HSEsol gives cubic K2SiF6 [Fm-3m] a computed smallest direct gap of 9.853 eV. As measured, it has an optical gap of 9.6 eV (powder, 7.3 K, exciton peak in synchrotron VUV luminescence excitation spectrum).

r2SCAN gives a (110) slab of beta-V2Zn2O7 [C2/m] (10.1 Å thick) a computed bandgap energy of 2.70 eV.

PBEsol gives trigonal ZnCdSeTe [P3m1] a cell parameter a of 4.282 Å, a lattice parameter c of 7.025 Å, a calculated density of 5.723 g cm⁻³, a ⟨d_NN⟩ of 2.536 Å and a shortest interatomic distance of 2.444 Å.

r2SCAN predicts that a (001) film of Pb (about 7 Å thick, with Ge for the outermost Pb) (remark: doubtful) has a D(E) averaged from about 0.2 eV below to about 0.2 eV above E_F of 0.403 states/eV per atom.

PBE gives Al5N3As2 [I-4m2] a formation enthalpy of -0.72 eV/atom.

PBE gives a neutral H interstitial defect in tetragonal TaSiAs [P4/nmm] (24-site supercell) a maximum change in position of a host atom of 0.117 Å.

PBEsol predicts that a 2D slab of Zr4N4Cl3Br (remark: doubtful) has an ionization energy of 6.50 eV.

r2SCAN predicts that tetragonal Cu2SrSb2 [P4/nmm] has a formation enthalpy of -0.51 eV/atom.

r2SCAN predicts that a (11-20) slab of hexagonal TiClF [P63/mmc] (4.0 Å thick) has a magnetic moment of 0.67 Bohr magnetons per atom.

PBE+D3(BJ) gives a 2D slab of monoclinic Sn2TaS5Se [Cm] (2-layer stack) a ⟨d_NN⟩ of 2.494 Å, a separation of the outermost nuclei along the surface normal of 8.899 Å and an average interlayer spacing of 5.849 Å.

HSE06 gives substitutional Bi on the Mo site in trigonal MoWTe4 [P-3m1] (with 25% bismuth) a computed occupied-unoccupied gap of 0.000 eV.

LDA predicts that a (11-20) slab of rhombohedral PbSi7 [R3m] (3.9 Å thick) has a workfunction of 4.63 eV.

PBEsol predicts that the (110) surface of NbCoSn [F-43m] (4.2 Å film) has a ⟨d_NN⟩ of 2.380 Å, a slab thickness between the outermost nuclei of 2.655 Å and a shortest interatomic distance of 2.257 Å.

PBEsol predicts that rhombohedral Ag6Au [R-3] (remark: without LO-TO splitting) has a maximum zone-center phonon frequency (no LO-TO splitting) of 163 1/cm.

rVV10 predicts that the (001) surface of WGe2 [I4/mmm] (12.4 Å film) has a workfunction of 4.65 eV.

MACE-MPA-0 (machine-learned potential) predicts that a (100) slab of tetragonal In5As4Sb [I-4m2] (4.4 Å thick) has a surface energy of 0.38 J m-2.

LDA predicts that a (11-20) slab of trigonal AlScIn2As4 [P3m1] (8.4 Å thick) has an EA of 4.08 eV.

PBEsol gives substitutional Pb on the Ga site (site 1 of 2) in trigonal Ga2InP3 [P3m1] (1 out of 8) a cell parameter a of 4.006 Å, a lattice parameter c of 9.784 Å, an average distance from the dopant site to its 4 nearest neighbors of 2.647 Å and an atomic volume change ΔΩ/Ω_0 of 3.900 %.

r2SCAN predicts that orthorhombic Si3CGe2 [Imm2] has a D(E) averaged from about 0.2 eV below to about 0.2 eV above E_F of 0.068 states/eV per atom.

rev-vdW-DF2 predicts that a 2D slab of rhombohedral GeBiSbTe4 [R3m] (2-layer stack) has a ⟨d_NN⟩ of 3.005 Å, a separation of the outermost nuclei along the surface normal of 25.18 Å and an average interlayer spacing of 14.00 Å.

PBE gives a neutral Zr vacancy in tetragonal ZrHfSi2O8 [I-4] (60-site supercell) a mean radial displacement of the defect's first coordination shell (positive outward) of 0.212 Å and a maximum change in position of a host atom of 0.320 Å.

PET-OMAD-S (machine-learned potential) gives rhombohedral WSiC2 [R3m] an elastic stiffness coefficient c44 of 58.15 GPa, a VRH Poisson's ratio of 0.339, an aggregate compressional wave velocity V_P of 6.310 km/s, a polycrystalline shear wave velocity of 3.116 km/s and a Debye temperature (elastic) of 461.6 K.

MACE-MPA-0+D3(BJ) (machine-learned potential) gives monoclinic Cu3InSc2O6 [C2/m] a formation enthalpy of -2.07 eV/atom.

PBEsol gives Ga substituting for Si in Na2CdSiO4 [C2221] (1 in 4) a substitution energy of 5.83 eV.

PET-MAD-S 1.6 (machine-learned potential) gives a neutral Cu-on-Be antisite defect in cubic CdCuBe4 [F-43m] (24-atom simulation cell, with respect to the elemental phases) a formation energy of -0.27 eV.

PET-OMAD-S (machine-learned potential) predicts that substitutional P on the S site (site 1 of 4) in orthorhombic NbTa3S8 [Pmm2] (1 out of 16) (remark: doubtful: it includes the strain energy of another functional's geometry) has a substitution energy of 1.95 eV.

PBE predicts that rhombohedral Ga4PAs3 [R3m] (-0.5% biaxial epitaxial strain on (0001), i.e. {111} referred to the cubic parent cell) has a cell parameter a of 4.001 Å and a lattice parameter c of 39.46 Å.

r2SCAN gives Br substituting for O (next to 2 Ta and 1 W) in TaWO4 [Cmmm] (25% Br) a D(E) averaged from about 0.4 eV below to about 0.4 eV above E_F of 0.401 states/eV per atom.

PBEsol gives a neutral Ge vacancy in orthorhombic GeSiO4 [Cmmm] (24-atom simulation cell, with respect to the elemental phases) a formation energy of 11.07 eV.

PBEsol gives the (11-20) surface of wurtzite CdO [P63mc] (3.6 Å film) a surface energy of 0.64 J m-2. Experimentally, CdO (Fm-3m) has a mean surface energy of 0.5 J/m² (rough surface enthalpy from heat of dissolution of powder, heat of solution calorimetry).

PET-OMat-S+D3(BJ) (machine-learned potential) gives monoclinic K2RbCsSe6 [Cm] an isotropic shear modulus μ (Hill approximation) of 8.83 GPa, a VRH-averaged elastic modulus E of 22.55 GPa, a highest phonon frequency at q = 0 for the cell used in the calculation of 240.8 1/cm, a formation energy referenced to the P1 phases of RbKSe3 and CsKSe3 of -4.981 meV/atom, a VRH Poisson's ratio of 0.277 and an aggregate compressional wave velocity V_P of 2.695 km/s.

PET-OMat-S (machine-learned potential) gives a (010) slab of orthorhombic MoW [Cmme] (6.7 Å thick) a surface energy of 3.02 J m-2.